Formula, Symmetry, Case, Method, Remark, Result, experimental value
Hg₄S₂SeTe, Pmmm, -, LDA, -, volume per atom 22.3 A^3/atom, -
TiO₂, P4₂/nmc, on the lattice of HfO2, WC, -, calculated minimum vertical band gap 2.115 eV, "unstrained TiO2 (anatase, I41/amd): smallest direct gap 3.98 eV (experiment quoted from earlier work)"
Fe3CoNi8, P2/m, "+3% biaxial strain in the (010) plane, other dimensions held", PBE, -, net magnetic moment μ 1.27 μ_B/atom, -
AlB2N3, P3m1, -, r²SCAN, "doubtful: the average over energy may be far from the value at the Fermi level itself, and can even change the other way", DOS within ~0.4 eV of E_F 0.186 states/eV per atom, -